{"compound": "chalcopyrite cadmium germanium diphosphide", "lab value": "volume = 22.15 Å³/atom (diffraction)", "method": "vdW-DF2", "mean atomic volume [Å3/atom]": 25}
{"compound": "rubidium tetrachloroaurate(III)", "space_group": "C2/c", "lab value": "volume = 29.33 Å³/atom (diffraction)", "method": "AM05", "mean atomic volume [Å3/atom]": 32}
{"compound": "dicalcium ferrite", "space_group": "Pnma", "lab value": "volume = 12.38 Å³/atom (diffraction)", "method": "PBE+D3", "mean atomic volume [Å3/atom]": 12}
{"compound": "m-hafnium(IV) oxide", "lab value": "volume = 11.53 Å³/atom (diffraction)", "method": "r2SCAN0", "mean atomic volume [Å3/atom]": 11}